Computed values

We ran SevenNet-l3i5 (machine-learned potential) on CoRh₂Pd intermetallic (No. 119) and found that its V/N is 13.9 Å^3/atom.
When GaAl2P3 (Imm2) is calculated with LDA, the V/N is 20.1 Å^3/atom.
We ran HSE06 on CaMgAg intermetallic (No. 107) (remark: without LO-TO splitting) and found that its top zone-centre optical mode is 228 1/cm.
We ran PBEsol on Ru2Al3 (I4/mmm) (-2% uniaxial strain along [100]) and found that its lowest optical phonon frequency at Γ (imaginary shown as negative) is 146.2 1/cm.
We ran SevenNet-l3i5 (machine-learned potential) on YInSe₂ (yttrium indium selenide) (No. 166) and found that its formation energy per atom is -1.28 eV atom⁻¹.
When Ga3 Ge1 Mg6 Si2 (No. 5) is calculated with HISS, the N(E) within ~0.4 eV of E_F is 0.152 states/eV per atom.
When CaYZn₂Ge₂ (calcium yttrium zinc germanide) (No. 164) is calculated with HSE06, the calculated E_gap is 0.00 eV.
We ran HSE06 on CoGa₂Se₄ (cobalt gallium selenide) (No. 121) (+0.75% biaxial strain in the (001) plane) and found that its cell length a is 5.507 Å, its length of lattice vector c is 11.28 Å, its crystal density is 4.991 g/cm^3, its mean nearest-neighbour (NN) spacing is 2.439 Å, its shortest center-to-vertex distance in the Se coordination polyhedron is 2.437 Å and its longest Se bond length in the first coordination shell is 2.450 Å.
When ordered W₀.₂₅Mo₀.₇₅Ru (No. 187) is calculated with MACE-MPA-0 (machine-learned potential), the lowest optical phonon frequency at Γ (imaginary shown as negative) is 42.70 1/cm.
We ran PBEsol on Hf₂SnSb₃ (hafnium tin antimonide) (No. 115) and found that its c33 is 202.8 GPa, its c44 is 39.39 GPa, its direction-averaged Drude plasma frequency is 3.614 eV, its intraband plasma energy for polarisation parallel to the basal plane is 4.103 eV, its free-carrier plasma energy in the c direction is 2.348 eV and its ρ_0λ averaged over transport directions is 24.35 10⁻¹⁶ Ω m².
When Al1 B2 N3 (No. 8) (-1% uniaxial strain along [100]) is calculated with HSE06+BSE, the refractive index at 589 nm including excitonic effects is 2.331.
We ran PBEsol on Ge2 N2 O1 (No. 36) (+3% uniaxial strain along [010], other dimensions held) and found that its calculated E_gap is 2.65 eV.
When CO2 (R-3c) (at 1 GPa) is calculated with LMBJ, the calculated minimum direct energy gap is 9.938 eV.
We ran PBEsol on LuCoH₆ (lutetium cobalt hydride) (No. 166) (on the lattice of LaCoH6) (remark: without LO-TO splitting) and found that its top zone-centre optical mode is 1916 1/cm.
When yttrium fluoroselenide (No. 129) is calculated with CAM-B3LYP, the calculated E_gap is 4.75 eV.
When S2 Se1 Te1 Zn4 (No. 8) (on the lattice of Sn4S2SeTe) is calculated with r²SCAN, the lowest optical phonon frequency at Γ (imaginary shown as negative) is 37.56 1/cm.
We ran PBEsol on Pt2Ni2CuRu3 (Fmmm) (+2% biaxial strain in the (001) plane) and found that its cell length a is 7.446 Å, its lattice parameter b is 7.528 Å, its length of lattice vector c is 7.482 Å, its crystal density is 13.85 g/cm^3, its mean nearest-neighbour (NN) spacing is 2.639 Å and its shortest center-to-vertex distance in the Ru coordination polyhedron is 2.639 Å.
We ran PET-OMat-S (machine-learned potential) on Cd3 Mg1 S2 Se2 (No. 156) and found that its V/N is 27.3 Å^3/atom.
When CaZnGeH (P4/nmm) (on the lattice of CaNiGeH) is calculated with r²SCAN, the calculated E_gap is 0.00 eV.
When SrAgCuZn intermetallic (No. 160) is calculated with HSEsol, the N(E) within ~0.2 eV of E_F is 0.384 states/eV per atom and the average band velocity magnitude at E_F is 8.531 10⁵ m/s.
When Cu3GeN (Pm-3m) is calculated with PET-OMat-S (machine-learned potential), the incompressibility is 124 GPa.
Experiment gives TaNi3 (Pmmn) a volume of 12.22 Å³/atom (diffraction). When TaNi3 (Pm-3m) is calculated with SevenNet-l3i5 (machine-learned potential), the V/N is 12.4 Å^3/atom.
When In2 N5 P3 (No. 119) (at 2 GPa) is calculated with PBEsol, the lowest optical phonon frequency at Γ (imaginary shown as negative) is -397.7 1/cm.
When Al1 As1 In1 Sb1 (No. 25) is calculated with SevenNet-0 (machine-learned potential), the V/N is 29.6 Å^3/atom.